* NiPdSi$_2$ [#59]: LDA (remark: doubtful: it includes the strain energy of another functional's geometry) E$_{form}$ -0.5 eV/atom
* C15 Ir$_2$Y [#227]: PET-OMat-S (machine-learned potential) E$_{form}$ -0.8 eV/atom; vs lab value: formation enthalpy -178.2 kJ/mol (powder, direct synthesis calorimetry at 1473 K)
* ordered In$_{0.75}$Al$_{0.25}$P$_{0.5}$Sb$_{0.5}$ [#25]: PBEsol E$_{form}$ -0.1 eV/atom
* Pd2GeSi [Pmc21]: rSCAN (remark: doubtful: it includes the strain energy of another functional's geometry) E$_{form}$ -0.4 eV/atom
* Na6BiP [P-6m2], 1 + 1 superlattice: revPBE+D3 (remark: doubtful: it includes the strain energy of another functional's geometry) E$_{form}$ -0.3 eV/atom
* ordered K$_2$AgAs$_{0.5}$P$_{0.5}$ [#12], superlattice period 2 + 2: PET-OMAD-S (machine-learned potential) E$_{form}$ -0.4 eV/atom
* NbYN$_2$S [#187]: r2SCAN (remark: doubtful: it includes the strain energy of another functional's geometry) E$_{form}$ -1.6 eV/atom
* HfNbCN [P3m1]: r2SCAN+rVV10 E$_{form}$ -1.3 eV/atom
* PtNi$_4$GeSi$_2$ [#25], superlattice period 1 + 1: r2SCAN (remark: doubtful: it includes the strain energy of another functional's geometry) E$_{form}$ -0.2 eV/atom
* Al$_2$ScLaO$_6$ [#123], superlattice period 1 + 1: PBEsol E$_{form}$ -3.2 eV/atom
* ordered GaAl$_{0.5}$In$_{0.5}$NAs [#156], superlattice period 3 + 3: rSCAN (remark: doubtful: it includes the strain energy of another functional's geometry) E$_{form}$ -0.1 eV/atom
* Ga$_3$Ta [#139]: PBEsol (remark: doubtful: it includes the strain energy of another functional's geometry) E$_{form}$ -0.2 eV/atom
* Ge4S2TeSe [Pm], 1 + 1 superlattice: PET-MAD-S 1.6 (machine-learned potential) (remark: doubtful: it relaxed to a cell whose proportions differ from the given one's by over 8%) E$_{form}$ -0.1 eV/atom
* BiSbS$_3$, freestanding sheet: PET-MAD-S 1.6+D3(BJ) (machine-learned potential) E$_{form}$ -0.4 eV/atom
* InMnNiCu [#123], superlattice period 2 + 2: PBEsol E$_{form}$ 0.0 eV/atom
* Mn2CoNiSi2 [P-6m2], 1 + 1 superlattice: PBEsol E$_{form}$ -0.5 eV/atom
* CaPbSn2F4I4 [P4mm], 1 + 1 superlattice: SCAN (remark: doubtful: it includes the strain energy of another functional's geometry) E$_{form}$ -1.9 eV/atom
* Al$_2$VTaSc$_2$As$_2$ [#6], superlattice period 2 + 2: PET-MAD-S 1.6 (machine-learned potential) E$_{form}$ -0.5 eV/atom
* TiCrCoNiSb2 [R3m], 1 + 1 superlattice: SevenNet-l3i5 (machine-learned potential) E$_{form}$ -0.3 eV/atom
* Fe2CoNi2 [Cm]: RPBE (remark: doubtful: it includes the strain energy of another functional's geometry) E$_{form}$ 0.0 eV/atom
* WSiC2 [P63mc]: LDA E$_{form}$ 0.3 eV/atom
* Pd$_2$PtMnFe$_4$ [#47], superlattice period 1 + 1: PBEsol E$_{form}$ 0.0 eV/atom
* PtSe$_2$, freestanding sheet: PBE+D3(BJ) E$_{form}$ -0.2 eV/atom
* VTi$_2$ZrSi$_4$ [#47]: r2SCAN+rVV10 (remark: doubtful: it includes the strain energy of another functional's geometry) E$_{form}$ -0.5 eV/atom
* ordered Hf$_{0.25}$Zr$_{0.25}$Ti$_{0.5}$Si$_{0.5}$Ge$_{0.5}$ [#6], superlattice period 1 + 1: revTPSS (remark: doubtful: it includes the strain energy of another functional's geometry) E$_{form}$ -0.9 eV/atom
* Na4SiGeO6 [Cm], 1 + 1 superlattice: MACE-MPA-0 (machine-learned potential) E$_{form}$ -2.2 eV/atom
* ordered Ta$_{0.5}$Nb$_{0.5}$WMo [#39], superlattice period 2 + 2: r2SCAN+rVV10 (remark: doubtful: it includes the strain energy of another functional's geometry) E$_{form}$ 0.0 eV/atom
* chalcopyrite AlAgTe$_2$: MACE-MPA-0 (machine-learned potential) E$_{form}$ -0.4 eV/atom
* InTlY$_2$O$_2$Se$_2$ [#25], superlattice period 1 + 1: PBEsol (remark: doubtful: it includes the strain energy of another functional's geometry) E$_{form}$ -1.6 eV/atom
* CdCl$_2$, freestanding sheet: LDA E$_{form}$ -1.2 eV/atom
* PbSnSi$_4$Ge$_6$ [#25], superlattice period 2 + 2: LDA E$_{form}$ 0.1 eV/atom
* ordered Hf$_{0.5}$Ti$_{0.5}$N [#12]: WC E$_{form}$ -2.1 eV/atom